DFT results

GGA-PBEsol run on Ni3PdRu2GeSi2 in No. 40, at 3 GPa finished: atomic volume = 12.1 A^3/atom
GGA-PBEsol run on RuLu2LiO6 in No. 12 finished: formation energy from the elements = -2.43 eV atom⁻¹
GGA-PBEsol run on Pb3MgO in Pm-3m finished: B0 = 56 GPa
r²SCAN run on InY3S6 in No. 36 finished: atomic volume = 23.6 A^3/atom
r²SCAN run on CuNaSe in No. 67, +1% biaxial strain in the (001) plane (remark: doubtful: it relaxed to a cell whose proportions differ from the given one's by over 8%) finished: threshold energy for strong absorption (10 per micrometer) = 3.227 eV, spectral reflectance at 589 nm = 17.11 %, real part of the complex refractive index at 589 nm = 2.411, Im(ñ) at 589 nm = 0.000, real part of the complex refractive index at 193 nm = 1.522, Im(ñ) at 193 nm = 1.484
rVV10 run on C48H26N20 in No. 2, at 1.5 GPa finished: atomic volume = 9.8 A^3/atom; vs experiment: C48H26N20 (P-1) at ambient pressure: volume = 10.90 Å³/atom (200 K, diffraction)
PET-OMat-S (machine-learned potential) run on Nb5TiGe3 in No. 146 finished: lowest zone-center optical phonon frequency (negative if imaginary) = 108.4 cm^-1
HSE06+D3(BJ) run on ZrTiHfS3Se3 in No. 146 (remark: doubtful: it includes the strain energy of another functional's geometry) finished: formation energy from the elements = -1.58 eV atom⁻¹
BEEF-vdW run on Nb3Co2Cu in P4/mmm finished: atomic volume = 14.6 A^3/atom
GGA-PBEsol run on rhombohedral LaGaO3 in R-3c finished: formation energy from the elements = -2.81 eV atom⁻¹
HSE run on Sc2In2As3F3 in C2, on the lattice of Sc2In2P3F3 finished: calculated direct band gap = 0.806 eV, median of the energy distribution of optical transitions = 3.583 eV
r²SCAN run on UYO4 in No. 141 (remark: doubtful) finished: mean density of states in a window of roughly ±0.4 eV centred on EF = 0.452 states/eV per atom, near-EF spin polarization = 94.81 %